Calculated properties

compound & symmetry & case & experiment & functional & remark & result \\
\hline
W-Co-Ni compound WCo2Ni & P4/mmm & Pd_Ni defect, 1/8 substitution & - & r2SCAN+SOC & doubtful: the average over energy may be far from the value at the Fermi level itself, and can even change the other way & mean density of states in a window of roughly ±0.4 eV centred on EF 0.818 states/eV per atom \\
CaWO4 & I41/a & Ru substituting for Ca, 1 in 8 & - & r²SCAN & - & substitutional energy 8.37 eV \\
V-Cu-Al compound VCuAl & I4mm & neutral vanadium-on-Al antisite defect, 27-atom simulation cell & - & OFR2 & - & mean density of states in a window of roughly ±0.4 eV centred on EF 0.631 states/eV per atom \\
wurtsalt ZnZrN2 & P3m1 & (11-20) surface, 8.2 Å film & - & HISS & - & ionisation energy 5.16 eV \\
Mo-Pt-Ni compound MoPtNi2 & I-4m2 & (100) surface, t_film = 5.4 Å & - & SevenNet-0 (machine-learned potential) & - & E_surf 2.28 J m⁻² \\
GeTe2Y3 & P-3m1 & - & - & SCAN+rVV10 & - & mean density of states in a window of roughly ±0.2 eV centred on EF 0.322 states/eV per atom \\
Ni-Sn compound NiSn2 & Pnma & (010) surface, t_film = 8.0 Å & - & OFR2 & doubtful: it includes the strain energy of another functional's geometry & E_surf 0.92 J m⁻² \\
Hf-Zr-Tl-Ga compound Hf2ZrTl6Ga3 & Fmmm & - & - & GGA-PBEsol & - & density ρ 12.32 g/cm^3; average nearest-neighbor distance 2.930 angstrom; length of lattice vector a 5.881 angstrom; lattice constant b 9.820 angstrom; c lattice constant 17.59 angstrom; mean separation ⟨d⟩ between zirconium and its 12 closest neighbors 3.124 angstrom \\
BaCu3O4 (barium copper oxide) & Cmmm & Ti_Cu defect (site 1 of 2), 1/12 substitution & - & GGA-PBEsol & - & length of lattice vector a 5.531 angstrom; lattice constant b 10.93 angstrom; c lattice constant 3.936 angstrom; doped-site bond distance d_avg, averaged over the 4 nearest neighbours 1.909 angstrom; volumetric strain based on volume per atom 1.051 % \\
Nb-Mo compound Nb5Mo & P4/mmm & (110) surface, t_film = 4.6 Å & - & r2SCAN+SOC & - & vacuum work function 4.42 eV \\
MgHfN2 (magnesium hafnium nitride) & Fdd2 & - & - & GGA-PBEsol & doubtful: it relaxed to a cell whose proportions differ from the given one's by over 8% & absorption edge at α = 10 μm⁻¹ 3.505 eV; reflectance R at λ = 589 nm 20.53 %; real refractive index (589 nm) 2.657; Im(ñ) at 589 nm 0.000; real refractive index (193 nm) 2.322; Im(ñ) at 193 nm 2.358 \\
Pt-Au-Sn compound Pt2AuSn6 & P-31m & (10-10) surface, t_film = 5.8 Å & - & SevenNet-l3i5 (machine-learned potential) & - & E_surf 0.78 J m⁻² \\
Ca-Pd-Au compound Ca2PdAu & Fm-3m & (110) surface, t_film = 10.0 Å & - & r²SCAN & - & vacuum work function 2.79 eV \\
SrNiH6 (strontium nickel hydride) & R-3m & (11-20) surface, t_film = 11.6 Å & - & HSEsol+SOC & doubtful: it includes the strain energy of another functional's geometry & E_surf 0.64 J m⁻² \\
ordered Sn2.5Si0.5N4 & R-3m & - & - & DD-RSH-CAM & - & calculated Eg 1.89 eV \\
IrSbP & P21/c & - & - & GGA-PBEsol & doubtful & mh* (harmonic average over directions) 0.428 m₀ \\
Ca-Ni-Sn compound Ca3Ni2Sn4 & C2/m & (010) surface, t_film = 6.8 Å & - & BEEF-vdW & - & vacuum work function 3.87 eV \\
Gd-Y-Ag-In compound GdY2Ag3In3 & Amm2 & - & - & MGGAC & - & magnetic moment per atom 0.81 μB/atom \\
Sr-Pd-In compound SrPdIn & P-62m & (10-10) surface, t_film = 19.6 Å & - & PET-MAD-S 1.6 (machine-learned potential) & - & E_surf 0.81 J m⁻² \\
FeCo2PtNi4 & Pmmm & neutral Ni vacancy (next to 4 Co, 4 Fe and 4 Ni), 32-atom cell & - & r²SCAN & - & mean density of states in a window of roughly ±0.4 eV centred on EF 0.762 states/eV per atom; spin polarisation of the electronic states near the Fermi level -64.38 %; total magnetic moment per cell 40.34 μB; largest atomic spin magnetic moment 3.074 μB \\
lanthanum diarsenide (LaAs2) & P21/c & - & LaAs2 (Cc): volume = 24.90 Å³/atom (295 K, diffraction) & GGA-PBEsol & - & atomic volume 24.2 Å^3/atom \\
Zr8NO2 & P-3m1 & (10-10) surface, 5.8 Å film & - & HSE & - & calculated Eg 0.00 eV \\
La2CoPd3Ge4 (lanthanum cobalt palladium germanide) & P4mm & Sr_La defect (18-fold site), 1/8 substitution & - & r²SCAN & - & length of lattice vector a 4.342 angstrom; c lattice constant 9.919 angstrom; doped-site bond distance d_avg, averaged over the 18 nearest neighbours 3.317 angstrom; volumetric strain based on volume per atom 0.098 % \\
ordered GaAs0.25Sb0.75 & P-4m2 & Si_Ga defect (next to 2 As and 2 Sb), 1/16 substitution & - & LDA & doubtful: it includes the strain energy of another functional's geometry & substitutional energy 1.07 eV \\